DFT results

Calculations on MgZn5S6 (P3m1) with GGA-PBEsol yield a density of 3.809 g cm⁻³, a mean nearest-neighbour distance of 2.327 Å, a length of lattice vector a of 3.817 Å, a lattice parameter c of 18.78 Å and a ⟨d⟩ from the Mg site to its 4 NNs of 2.405 Å.
Calculations on delta-H3AlO3 (+2% biaxial strain in the (001) plane, other dimensions held) with GGA-PBE yield a mean nearest-neighbour distance of 1.125 Å, a distance from hydrogen to the closest atom in its first coordination shell of 0.985 Å and a longest H–X distance (X = first-shell neighbor) of 0.998 Å.
Calculations on Ag2CuSn (P21/m) (+3% biaxial strain in the (100) plane) with PET-OMAD-S (machine-learned potential) yield a total energy per atom referenced to zero strain of 7.816 meV atom⁻¹ and a mean in-plane stress σ_∥ (positive = tensile) of 2.443 GPa.
Measurements on MnZn (Pm-3m) find a = 3.07 Å (diffraction). Calculations on MnZn (Pm-3m) with GGA-PBE (remark: not the ground state) yield a density of 7.447 g cm⁻³, a mean nearest-neighbour distance of 2.593 Å, a length of lattice vector a of 2.994 Å and a ⟨d⟩ from the Mn site to its 8 NNs of 2.593 Å.
With r²SCAN, we obtain for AlSc2N3 (P-3m1) a volume per atom of 10.4 Å³ per atom.
With GGA-PBE, we obtain for ordered Sn0.75Si0.25C (P-43m) an electron effective mass m* of 2.27 m₀.
Calculations on PdZr3Ni2Si3 (P3m1) with r2SCAN+rVV10 yield a volume per atom of 17.3 Å³ per atom.
With PET-OMat-S (machine-learned potential), we obtain for SrSnSe2 (R-3m) a G_VRH of 25.50 GPa, a Young's modulus (Voigt–Reuss–Hill average) of 64.06 GPa, an elastic constant C11 of 74.00 GPa, an elastic constant C12 of 22.91 GPa, an elastic constant C13 of 32.88 GPa and an elastic constant C33 of 69.16 GPa.
Calculations on ordered Ta0.5Nb0.5Al3 (C2/m) with CHGNet 0.3.0 (machine-learned potential) yield a volume per atom of 16.0 Å³ per atom.
With PBE+U, we obtain for SrNiV3O8 (R-3m) a volume per atom of 14.2 Å³ per atom.
Calculations on Fe2Co2Ni (I4mm) with GGA-PBEsol yield a net magnetization of 1.83 μB/atom.
With rev-vdW-DF2, we obtain for B6N5P (Cm) (+0.8% biaxial strain in the (001) plane) a theoretical E_gap of 0.00 eV.
With vdW-DF, we obtain for ordered InSe0.5S0.5 (P-3m1) an electron effective mass m* of 0.11 m₀.
With GGA-PBEsol, we obtain for NiCu3Al3 (Cm) (-0.75% uniaxial strain along [010]) an electronic density of states near the Fermi level (within about 0.2 eV) of 0.242 states/eV per atom, a total energy per atom referenced to zero strain of 0.068 meV atom⁻¹ and a stress along the uniaxial loading direction (positive for tension) of 0.062 GPa.
Calculations on LaYPt4Ga4 (P4mm) (at 16 GPa) with GGA-PBE (remark: doubtful) yield a Fermi-level density of states of 0.551 states/eV per atom.
Calculations on Sr2ZrTiO6 (I4/m) (at 6 GPa) with GGA-PBE yield a length of lattice vector a of 5.607 Å, a lattice parameter c of 8.080 Å, a density of 5.365 g cm⁻³, a mean nearest-neighbour distance of 2.099 Å, a distance from oxygen to the closest atom in its first coordination shell of 1.961 Å and a longest O–X distance (X = first-shell neighbor) of 2.072 Å.